DFT results

| Crystal | Space group | Case | Functional | Result | measured |
|---|---|---|---|---|---|
| LiYF4 | I41/a | - | r2SCAN+SOC | volume per atom 12 Å^3/atom | volume 11.93 Å³/atom (diffraction) |
| hexagonal GST147 | P-3m1, trigonal | Ge-site Mn (MnGe), site fraction 1/4 | PBEsol+SOC | cell spin magnetic moment 4.997 μB; largest on-site spin moment 4.112 μB; largest orbital moment magnitude on any atom 0.037 μB | - |
| cubic Se8SiV4 | F-43m, cubic | - | PET-OMat-S (machine-learned potential) | enthalpy of formation -0.7 eV atom⁻¹ | - |
| Cu3AsSe4 | I-42m | Mg substituting for As, 1 in 4 | DFT-r2SCAN | substitutional energy -2.1 eV | - |
| monoclinic cesium gold fluoride CsAu2F7 | C2/c, monoclinic | - | DFT-HSE06 | computed energy gap 4.2 eV | - |
| monoclinic Sc-Ag-Ga compound Sc2AgGa2 | C2/m, monoclinic | Sc-site Zr (ZrSc) (next to 4 Ag and 6 Ga), site fraction 1/12 | DFT-r2SCAN | DOS within ~0.4 eV of EF 0.592 states/eV per atom | - |
| monoclinic hafnium zirconium tin sulfide Hf2ZrSnS8 | C2/m, monoclinic | two-dimensional crystal, 1-layer | r2SCAN+D3(BJ)-ATM+SOC | cleavage energy 0.2 J/m^2 | - |
| hexagonal CsH (caesium hydride) | P63/mmc, hexagonal | - | DFT (LDA) | volume per atom 27 Å^3/atom | CsH (Fm-3m): volume 32.40 Å³/atom (diffraction) |
| cubic Ti-Pd-Zn-Al compound TiPdZnAl | F-43m, cubic | - | DFT-r2SCAN | volume per atom 15 Å^3/atom | - |
| monoclinic Ge2O4SnZn | Pm, monoclinic | - | rVV10 | average distance between Sn and its 3 nearest neighbours 2.187 Å; average distance between Ge and its 3 nearest neighbours 1.978 Å | - |
| orthorhombic Lu-Pt-Al compound LuPtAl | Pnma, orthorhombic | Lu-site Zr (ZrLu), site fraction 1/8 | DFT-PBEsol | DOS within ~0.4 eV of EF 0.509 states/eV per atom | - |
| Sr3GaO | Pm-3m | - | DFT-HSE06 | Hill-averaged Poisson ratio 0.361; vL (polycrystal) 3.719 km s⁻¹; transverse acoustic velocity vT in polycrystalline form 1.736 km s⁻¹; elastic Debye temperature θD 193.8 K | - |
| monoclinic iridium tin selenide IrSnSe | P21/c, monoclinic | Sn-site Al (AlSn), site fraction 1/12 | DFT-r2SCAN | a 6.411 Å; cell parameter along the b axis 6.370 Å; lattice parameter c 6.444 Å; average distance from the dopant site to its 4 nearest neighbors 2.626 Å; volumetric strain based on volume per atom -0.803 % | - |
| monoclinic barium scandium gold telluride BaScAuTe3 | P21/m, monoclinic | - | DFT-r2SCAN | computed energy gap 0.4 eV | - |
| Hf2ZrNbN4 | R-3m | Pb substituting for Zr, 1 in 4 | DFT-HSE06 | DOS within ~0.4 eV of EF 0.256 states/eV per atom | - |
| tetragonal lithium barium titanium oxide Li2BaTiO4 | I-42m, tetragonal | - | DFT-HSE06 | computed largest gap near EF 6.151 eV; computed energy gap between occupied and unoccupied states 6.151 eV | - |